Calculated properties

When the (110) L21 TiFe₂Al surface (4.1 Å film) is calculated with PBEsol (remark: doubtful), the workfunction is 4.27 eV.
We ran TM on the (001) Al2 Ir1 Sc1 surface [Cmcm, orthorhombic] (3.5 Å film) (remark: doubtful: it includes the strain energy of another functional's geometry) and found that its specific surface energy is 2.08 J/m².
We ran r2SCAN on Ge1 Mn8 [I4/mmm, tetragonal] and found that its unit-cell parameter a is 7.454 angstrom, its lattice parameter c is 3.509 angstrom, its crystal density is 8.724 g/cm³, its avg. NN distance rNN is 2.357 angstrom and its mean bond length at the Ge site for 12-fold coordination is 2.562 angstrom.
When Au1 Cu1 Ni8 [C2/m, monoclinic] is calculated with r2SCAN, the mean bond length at the Cu site for 12-fold coordination is 2.568 angstrom and the mean bond length at the Au site for 12-fold coordination is 2.574 angstrom.
When Al1 Cu2 S4 Tl1 [I4̄, tetragonal] is calculated with r2SCAN, the electron effective mass is 0.12 m0.
When neutral Zn on the Sc site (ZnSc) in Ca3 S8 Sc3 Zn1 [R3̄m, rhombohedral] (60-atom cell) is calculated with r2SCAN, the mean radial shift ⟨Δr⟩ of the defect's first neighbours (negative if inward) is -0.014 angstrom and the max. displacement of host atoms is 0.083 angstrom.
We ran HSE06 on a 2D form of Cl1 Fe1 O4 W1 [P4/nmm, tetragonal] (1 layer) (remark: not the ground state) and found that its calculated E_gap is 3.35 eV.
We ran r2SCAN on the (101) Cr4 Ni1 V5 surface [P4/mmm, tetragonal] (8.5 Å film) and found that its calculated E_gap is 0.00 eV.
When Bi1 In1 Se3 [Pnma, orthorhombic] is calculated with HSE12s, the calculated E_gap is 1.92 eV. In experiments on Bi1 In1 Se3 (alloy, R-3m), the band gap is 0.85 eV (film, optical).
When substitutional Pd on the Ni site (PdNi) in Mo1 Ni3 Pt3 [P6₃/m, hexagonal] (1 in 12) is calculated with r2SCAN, the DOS near EF (about ±0.4 eV) is 0.914 states/eV per atom.
We ran TM on the (100) Cl4 Cs2 I2 Pd1 surface [I4/mmm, tetragonal] (16.1 Å film) and found that its valence band maximum below the vacuum level is 6.32 eV.
When substitutional Mn on the Fe site (MnFe) in Al2 Fe1 Li1 O6 [C2/m, monoclinic] (1 in 5) is calculated with DSH (remark: not the ground state), the net magnetic moment of the simulation cell (spin only) is 14 μB and the max. atomic spin moment ms is 3.720 μB.